crystal & space group & method & volume [Å³ per atom] & lab value \\
\hline
C4 Cr4 U1 & I4/m & PBEsol & 10.2 & - \\
Ba1 Ru2 Sc4 Sn1 & Cmcm & r²SCAN+rVV10 & 23.5 & - \\
LiBaBO3 & P213 & r2SCAN & 13.3 & LiBaBO3 (P21/c): volume = 12.51 Å³/atom (diffraction) \\
Ge2Sb & C2/m & r2SCAN & 27.8 & - \\
Co5 Ge5 Rb1 Sr2 & P4/nmm & r²SCAN+rVV10 & 20.1 & - \\
zinc hydroxyfluoride & Pnma & HSE06 & 9.6 & volume = 9.38 Å³/atom (diffraction) \\
Fe7 Rh6 & R-3 & r2SCAN & 13.3 & - \\
Al13 Na3 Te20 & R3 & r²SCAN+rVV10 & 30.9 & - \\
Sb1 Ti6 Zn1 & P-6m2 & r²SCAN+rVV10 & 16.8 & - \\
Ir1 Rh2 S4 & C2/m & r²SCAN+rVV10 & 16.0 & - \\
Cu3 La3 Sb4 & I-43d & r2SCAN & 24.1 & - \\
As1 Ge16 Mo1 Si31 Sn15 & P1 & r²SCANh & 23.9 & - \\
Co7 K4 O14 & R3 & r²SCAN+U+rVV10 & 11.9 & - \\
Be2 Ca1 O4 Sr1 & Pc & r²SCAN+rVV10 & 10.9 & - \\
Al1 Ca1 Hf1 La1 O6 & P21 & r2SCAN & 11.9 & - \\
Ba5 Mn5 O48 S12 Tl2 & P1 & r²SCAN+U & 14.2 & - \\
Be1 O88 Sr7 Ta32 & P1 & r2SCAN & 13.1 & - \\
C2 O3 Pa2 Th1 & R3m & r2SCAN & 14.9 & - \\
Zn47Cr15Zr2N64 & Cm & r2SCAN & 11.4 & - \\
Au5 Br3 Cs6 K2 & P4/mmm & r²SCAN+rVV10 & 35.5 & - \\
Bi2 Mn1 O14 Se2 Te1 & P-31c & r²SCAN+rVV10 & 13.9 & - \\
NaLiBe3O4 & C2/m & r2SCAN & 9.0 & - \\
Ca2 H1 N2 O2 Y3 & I4/mmm & r²SCAN+rVV10 & 14.3 & - \\
CdBe4Te5 & Pmn21 & r2SCAN & 24.8 & - \\
O12 Te10 Th11 & I4/mmm & r²SCAN+rVV10 & 21.1 & - \\
Cu1 Mg3 S5 Y1 & Pnnm & HSEsol & 17.8 & - \\
Ge3 Nb4 & I-43d & PBEsol & 16.8 & - \\
Bi1 C3 Pb1 Zr4 & P3m1 & r²SCAN+rVV10 & 18.2 & - \\
F1 La4 N3 & R-3m & r2SCAN & 18.4 & - \\
Ho1 O2 Rb1 & R-3m & r2SCAN & 16.8 & volume = 16.76 Å³/atom (diffraction) \\
O10 Pt1 Si4 Sr1 & P4/ncc & HSE06 & 13.8 & - \\
Cd1 Cs1 Te3 Tm1 & Cmcm & r²SCAN+rVV10 & 36.3 & volume = 36.54 Å³/atom (293 K, diffraction) \\